compound & space group & system & theory & calculated Eg^dir [eV] & expt. \\
\hline
GaAl2N3 & P31m & (10-10) surface, 14.1 Å film & GGA-PBEsol & 2.694 & GaAl2N3 (alloy, P63mc): band gap 4.87 eV (film, optical transmittance and reflectance) \\
Ca3Zn2As4 & #12 & (010) face, 4.1 Å thick layer & r2SCAN+SOC & 1.026 & - \\
K4ZnSb2 & #166 & (11-20) face, 11.9 Å thick layer & r2SCAN+rVV10 & 0.995 & - \\
Ga2SeS & #31 & 2D sheet, layer count 2 & sX-LDA & 2.282 & - \\
Ba2Se3 & #2 & (010) face, 14.7 Å thick layer & HISS & 2.917 & - \\
HgGeSe & #11 & (010) face, 7.9 Å thick layer & r²SCAN & 0.451 & - \\
YTaO4 & #109 & - & GW (G0W0 from PBEsol) & 5.238 & YTaO4 (C2/c): band gap 5.0 eV (transmittance) \\
Cs2CeCl6 & #164 & (0001) face, 12.0 Å thick layer & HSE06 & 3.464 & - \\